Calculated properties

compound	space group	case	functional	remark	result	experiment
In4AlAs2Sb3(11-20) surface	R3m	film thickness 9.0 Å	r2SCAN	-	computed smallest direct gap 1.135 eV	-
HfTiN(100) surface	Pmn2_1	film thickness 7.9 Å	PET-OMAD-S (machine-learned potential)	-	surface energy σ 2.4 J/m^2	-
alpha-CaF2	-	-	PET-MAD-S 1.6 (machine-learned potential)	-	V/N 14 Å³/atom	volume 13.50 Å³/atom (100 K, diffraction)
Ga2SeS	P3m1	Br(S) (site 4 of 4), on 1 of 12 sublattice sites	PBE+D3(BJ)	-	cell length a 3.708 Å; mean dopant–neighbour distance over the 3 closest atoms 2.668 Å; volume change per atom 0.898 %	-
PtTe2	-	P(Te) in a sheet, 4.17% P substitution	PW91	doubtful	computed largest eigenvalue gap in the neighborhood of the Fermi level 0.371 eV	-
HfZrO4(100) surface	I-4m2	film thickness 6.0 Å	PBE	-	VBM depth below vacuum 6.6 eV	-
MoSeTe	P-3m1	freestanding sheet, thickness of 2 layers	LDA	-	energy of cleavage 0.2 J/m^2	-
TaSSe	P6_3mc	-	vdW-DF-C09	-	density of states within about 0.2 eV of the Fermi energy 0.781 states/eV per atom	-
KO3Br	R3m	(11-20) surface, 14.8 Å film	PBE+D4	-	VBM depth below vacuum 6.4 eV	-
Mo4Ag	Fmmm	-	PBE	-	cell length a 3.175 Å; b-axis length 4.425 Å; unit cell dimension c 23.01 Å; calculated density 10.10 g cm⁻³; mean distance to the closest neighbouring atom 2.718 Å; shortest interatomic distance 2.716 Å	-
Mg4Ir10CoNiB4	P4/m	-	PBEsol	-	density of states within about 0.4 eV of the Fermi energy 0.606 states/eV per atom; spin polarization ratio near the Fermi energy -13.49 %; highest spin magnetic moment among all atomic sites 1.783 μ_B; E_mix (ref. Mg2Ir5NiB2 and Mg2Ir5CoB2, both P4/mbm) 0.279 meV/atom	-
Bi4O4TeSe	Cmmm	-	SevenNet-0 (machine-learned potential)	-	G_VRH 29.41 GPa; E_VRH 77.44 GPa; highest zone-center phonon frequency of the computed cell 418.6 cm-1; E_mix (ref. Bi2O2Se and Bi2O2Te, both I4/mmm) 5.522 meV/atom; Poisson's ratio νH in the Hill approximation 0.317; aggregate compressional wave velocity VP 3.448 km/s	-
CaAgNiP2(100) surface	I-4m2	film thickness 4.0 Å	PBEsol	-	density of states within about 0.2 eV of the Fermi energy 0.497 states/eV per atom	-
matlockite-type BaFCl(100) surface	P4/nmm	film thickness 4.3 Å	PBE0@PBE	-	E_vac − E_CBM 1.1 eV	-
CuPt-ordered InAlP2	R3m	-	MACE-MPA-0 (machine-learned potential)	-	E_f -0.4 eV/atom	-
CdZnIn4O8	F-43m	N substituting for O (next to 1 Cd and 3 In), 12.5% N	PBEsol	-	cell length a 9.099 Å; mean dopant–neighbour distance over the 4 closest atoms 2.158 Å; volume change per atom 0.690 %	-